Simulation summary

With PBE, we obtain for InBN2 (space group P-4m2) ((001) plane strained biaxially by -1%) a computed bandgap energy of 0.79 eV.
Calculations on sodium zinc antimonide (space group P4/nmm) (at a pressure of 2 GPa) with PBE+D3(BJ) yield a DOS near EF (about ±0.2 eV) of 0.069 states/eV per atom.
With r2SCAN, we obtain for cristobalite-type BPO4 (space group I-4) (+1.5% biaxial strain in the (110) plane, other dimensions held) (remark: doubtful) a smallest first-neighbour distance of phosphorus of 1.529 angstrom and a longest P–X distance (X = first-shell neighbor) of 1.529 angstrom.
With HSE06, we obtain for magnesium germanium nitride (space group P3m1) ((0001) plane strained biaxially by -3%) a computed bandgap energy of 1.76 eV. Experiment gives MgGeN2 (Pna21) a band gap of 4.28 eV (film, optical transmittance).